crystal, space group, case, functional, remark, largest spin moment on one atom [μB], experiment
FeCuO3, "R-3, no. 148", "(0001) surface, 4.5 Å film", HSE06, not the ground state, 2.774, -
Sc15SnO24, "C2, no. 5", -, MS2, -, 0.372, -
HFeO2, P1, -, rVV10, -, 3.539, "HFeO2 (goethite, Pnma): ordered moment = 3.8 μB (for Fe)"
NaBi2TaO6, R3, "Mo substituting for Ta, 1 in 4", r2SCAN, "doubtful: differences from other cells or methods may come from unequal k-meshes, smearings or other settings", 0.505, -
CrAlF6, "R-3, no. 148", -, r2SCAN, -, 2.554, -
chromium thiochloride, "Pmmn, no. 59", "two-dimensional structure, 1 layer", HLE17, -, 3.315, -
Ba2CaCr2O6, "I4/mmm, no. 139", -, r2SCAN, -, 2.453, -
trirutile Ta2VO6, -, -, SCAN+rVV10, not the ground state, 2.447, -
CdIn11Al12N24, "Amm2, no. 38", -, r2SCAN+D3(BJ), "doubtful: the moment doesn't fit the electron count, so bands are partly filled on this k-mesh", 0.194, -
Na3CrCl6, "P-31c, no. 163", -, MS1, -, 2.904, -
Na3SmBr6, "R-3, no. 148", -, HSE12s, -, 5.021, -
TlCuBiCl6, "C2, no. 5", -, EV93, -, 0.535, -
KCr3S5, "C2/m, no. 12", -, r2SCAN, not the ground state, 2.930, -
V2Ti2O7, "C2/m, no. 12", -, HSE06, -, 1.651, -
K2MnHgCl6, P-1, -, HSE06, not the ground state, 4.583, -
TlGeVCl6, P312, -, PBEsol, -, 1.857, -
CsK2OsO4, I-4m2, "(100) surface, 9.6 Å film", r2SCAN, -, 0.576, -
Cr4AgZnTe2Se6, "R3m, no. 160", -, HISS, -, 3.252, -
Sc2V2O7, "C2/m, no. 12", -, r2SCAN, -, 0.834, -
NaPrO2, I41/amd, -, TASK, -, 1.866, -
VMn3Te8, "R-3m, no. 166", -, HSE06, -, 3.913, -
CsTbS2, "R-3m, no. 166", "(11-20) surface, 8.1 Å film", HSE06, -, 5.912, -
Cs2RbMnO4, "Imm2, no. 44", "(100) surface, 12.5 Å film", r2SCAN+rVV10, -, 1.539, -
ZnMoO4, P2/c, "Se substituting for Zn, 1 in 4", vdW-DF-cx, "doubtful: differences from other cells or methods may come from unequal k-meshes, smearings or other settings", 0.018, -
Eu2CN2Cl2, C2/m, -, TASK, -, 6.626, -
rubidium iron molybdate, "P-3, no. 147", -, HSEsol, not the ground state, 4.190, "ordered moment = 3.9 μB (for Fe, 2 K, neutron diffraction)"
phosphonium bromide, "P4/nmm, no. 129", "neutral H self-interstitial (H_i), 48-atom cell", PBEsol0, "doubtful: differences from other cells or methods may come from unequal k-meshes, smearings or other settings", 0.564, -
cerium orthoniobate, "I4_1/a, no. 88", "(001) surface, 11.2 Å film", r2SCAN, -, 0.973, -
Mn2Ta2O7, "C2/m, no. 12", "(010) surface, 8.9 Å film", PBEsol, not the ground state, 4.149, -
CaSc2MoO6, "R3, no. 146", "O-site N (N_O) (4-fold site), 1 in 24", r2SCAN, doubtful: two programs disagree under PBEsol, 1.209, -
manganese(IV) oxide, -, "(001)-oriented slab, about 10 Å thick", PBEsol, not the ground state, 2.591, -
K16BC15, P2, -, WC, -, 0.550, -